We ran DFT (PBEsol) on a slab cut parallel to the (001) plane of PtNi2F8 (slab thickness of about 8 Å, indexed in the ordered cell, F atoms nearest the surface replaced with Br) and found that its largest atomic spin magnetic moment is 1.658 μ_B.
We ran r2SCAN meta-GGA on Mo_{Zn} in ZnN6 (C2) (12.5% Mo substitution) (remark: doubtful: differences from other cells or methods may come from unequal k-meshes, smearings or other settings) and found that its largest atomic spin magnetic moment is 1.103 μ_B.
When the SnCr4S8 (110) surface (F-43m) (thickness t = 10.6 Å) is calculated with HSE12s, the largest atomic spin magnetic moment is 3.089 μ_B.
When Ge_{As} in Ta2BaAs2O11 (R-3m) (25% Ge substitution) is calculated with DFT (PBEsol) (remark: doubtful: the cell's symmetry or starting geometry may have kept it from a lower structure), the largest atomic spin magnetic moment is 0.313 μ_B.
We ran LAK on GaCo2AgF8 (Cmmm) (remark: not the ground state) and found that its largest atomic spin magnetic moment is 2.745 μ_B.
We ran r2SCAN+rVV10 on mullite-type Fe4Bi2O9 (remark: not the ground state) and found that its largest atomic spin magnetic moment is 4.079 μ_B. In experiments on it, the ordered moment is 3.73 μB (single crystal, for Fe, 15 K, single-crystal neutron diffraction).
When neutral Vac_{P} (site 1 of 3) in Al4B3P3As4 (R3m) (56 atoms/cell) is calculated with r2SCAN+D4, the largest atomic spin magnetic moment is 0.094 μ_B.
We ran HSE12s on Sb_{S} (site 2 of 3) in CaPS3 (P21/c) (1 of 24 replaced) (remark: doubtful: differences from other cells or methods may come from unequal k-meshes, smearings or other settings) and found that its largest atomic spin magnetic moment is 0.498 μ_B.